{"formula": "monoclinic AuCu2Ni2Zn2", "sg": "C2/m, No. 12", "xc": "r²SCAN", "reflectance (450 nm) [%]": 60, "reflectance (550 nm) [%]": 59, "reflectance (633 nm) [%]": 58, "reflectance (650 nm) [%]": 59}
{"formula": "double perovskite NiO6Sr2U", "xc": "r2SCAN+U", "hole mass (along b) [m_e]": 1.0, "hole mass (along a) [m_e]": 1.6, "hole mass (normal to the ab plane) [m_e]": 3.9}
{"formula": "cotunnite hafnium oxide", "experimental value": "bulk modulus = 340 GPa (PbCl2 type); HfO2 (P21/c): shear modulus = 109.2 GPa (powder, sonic resonance at room temperature), Young's modulus = 283.6 GPa (powder, sonic resonance at room temperature); HfO2 (phase not stated): Poisson's ratio = 0.25 (bulk value); HfO2 (tetragonal, P42/nmc): density = 10.01 g/cm³", "xc": "r²SCAN", "shear modulus [GPa]": 104, "Young's modulus [GPa]": 275, "Poisson ratio": 0.32, "density [g/cm³]": 11.8, "hydrostatic bulk modulus [GPa]": 248, "universal anisotropy index": 0.56}
{"formula": "tetragonal AsCu2La2O2Se", "sg": "P4mm, No. 99", "xc": "r²SCAN", "remark": "metallic, and in good metals electrons carry most of the heat", "bulk over shear modulus": 1.92, "longitudinal sound speed [km/s]": 4.50, "transverse sound speed [km/s]": 2.49, "mean sound speed [km/s]": 2.78, "Debye temperature [K]": 314, "minimum lattice thermal conductivity [W/(m K)]": 0.76}
{"formula": "tetragonal CoRhY2", "sg": "P4/mmm, No. 123", "xc": "r²SCAN", "colour CIELAB (L*)": 77, "colour CIELAB (a*)": 4, "colour CIELAB (b*)": 5, "colour CIELAB (C*)": 6}
{"formula": "monoclinic Ir2La5", "sg": "C2/c, No. 15", "xc": "r²SCAN", "mean Bader charge (La) [e]": 0.92, "mean Bader charge (Ir) [e]": -2.30}
{"formula": "triclinic Al2HgSeTe3", "sg": "P1, No. 1", "xc": "r2SCAN+rVV10", "formation energy [eV/atom]": -0.54}
{"formula": "monoclinic C8H10CdK2N2", "sg": "C2/c, No. 15", "xc": "r2SCAN+rVV10", "mean Bader basin volume (K) [Å³]": 21.0, "mean Bader basin volume (Cd) [Å³]": 18.8, "mean Bader basin volume (C) [Å³]": 18.7, "mean Bader basin volume (N) [Å³]": 20.5, "mean Bader basin volume (H) [Å³]": 5.3}
{"formula": "monoclinic Au2CaSn3", "sg": "C2/m, No. 12", "xc": "r²SCAN", "interband ε2 (0.5 eV)": 72, "interband ε2 (0.75 eV)": 65, "interband ε2 (1 eV)": 46, "interband ε2 (1.25 eV)": 34, "interband ε2 (1.5 eV)": 28, "interband ε2 (2 eV)": 24}
{"formula": "trigonal Br3I4SSc3", "sg": "P3m1, No. 156", "xc": "r2SCAN+rVV10", "quadrupole coupling size (S) [MHz]": 0.834, "highest NQR line (S) [MHz]": 0.417, "field gradient Vzz (Br) [×10²¹ V/m²]": -15.2, "field gradient's asymmetry (Br)": 0.15, "quadrupole coupling size (Br) [MHz]": 113, "highest NQR line (Br) [MHz]": 56.8}
{"formula": "monoclinic BiGaIn3", "sg": "P2_1/m, No. 11", "xc": "r2SCAN+rVV10", "elastic constant (C44) [GPa]": 4.1, "elastic constant (C55) [GPa]": 11.4, "elastic constant (C66) [GPa]": 23.9, "elastic constant (C15) [GPa]": -3.2, "elastic constant (C25) [GPa]": -3.8, "elastic constant (C35) [GPa]": 1.1}
{"formula": "monoclinic IrPdSb", "sg": "P2_1/m, No. 11", "xc": "r²SCAN", "colour CIELAB (L*)": 80, "colour CIELAB (a*)": -3, "colour CIELAB (b*)": 2, "colour CIELAB (C*)": 4}
{"formula": "orthorhombic NbPtRhRu", "sg": "Pmmm, No. 47", "xc": "r²SCAN", "mean interband ε2 from 800 to 2500 nm": 36}
{"formula": "LaPd8Ga4", "sg": "I4/mmm", "xc": "r²SCAN", "resistivity times mean free path along worst axis [×10⁻¹⁶ Ω m²]": 14.8}
{"formula": "C12H18Cl2N2PdS", "sg": "P-1", "xc": "r2SCAN+rVV10", "electrons per atom (filled shells, C 2p)": 2.9, "band centre from the valence band top (filled shells, C 2p) [eV]": -5.01, "electrons per atom (filled shells, S 3p)": 3.8, "band centre from the valence band top (filled shells, S 3p) [eV]": -3.93, "electrons per atom (filled shells, Cl 3p)": 5.5, "band centre from the valence band top (filled shells, Cl 3p) [eV]": -1.62}
{"formula": "SrSi7N10", "sg": "Pc", "xc": "r²SCAN", "mean Bader basin volume (Sr) [Å³]": 20.3, "mean Bader basin volume (Si) [Å³]": 3.2, "mean Bader basin volume (N) [Å³]": 17.0}
{"formula": "cubic Cu2MgTi", "sg": "Fm-3m, No. 225", "xc": "r²SCAN", "reflectance (450 nm) [%]": 39, "reflectance (550 nm) [%]": 46, "reflectance (633 nm) [%]": 53, "reflectance (650 nm) [%]": 54}
{"formula": "tetragonal CoPd6V", "sg": "P4/mmm, No. 123", "xc": "r²SCAN", "largest spin moment within a sphere [μB]": 2.31}
{"formula": "cubic Au4LaPd", "sg": "F-43m, No. 216", "xc": "r²SCAN", "mean Bader charge (La) [e]": 1.71, "mean Bader charge (Pd) [e]": -0.30, "mean Bader charge (Au) [e]": -0.35}
{"formula": "monoclinic Bi2CeK3Se6", "sg": "C2/m, No. 12", "xc": "HSE", "computed band gap [eV]": 2.68}
{"formula": "cubic Pd5Se8", "sg": "F-43m, No. 216", "xc": "r²SCAN", "colour CIELAB (L*)": 78, "colour CIELAB (a*)": 5, "colour CIELAB (b*)": 1, "colour CIELAB (C*)": 5}
{"formula": "tetragonal F4MnSb", "sg": "I4_1/amd, No. 141", "xc": "r2SCAN+U", "quadrupole coupling size (Sb) [MHz]": 947, "highest NQR line (Sb) [MHz]": 284, "field gradient Vzz (F) [×10²¹ V/m²]": 10.0, "field gradient's asymmetry (F)": 0.10}
{"formula": "RbNaNi2Cl8", "sg": "R-3", "xc": "r2SCAN+U+rVV10", "electron density of states mass [m_e]": 12, "effective density of conduction states at 300 K [per cm³]": 9.9e+20, "distance to the next conduction band of its spin [eV]": 0.00, "hole mass [m_e]": 6.1, "hole density of states mass [m_e]": 7.6, "effective density of valence states at 300 K [per cm³]": 5.2e+20}
{"formula": "K2PdVS4", "sg": "Fddd", "xc": "r2SCAN+rVV10", "mean Bader charge (K) [e]": 0.84, "mean Bader charge (Pd) [e]": 0.13, "mean Bader charge (V) [e]": 1.53, "mean Bader charge (S) [e]": -0.83}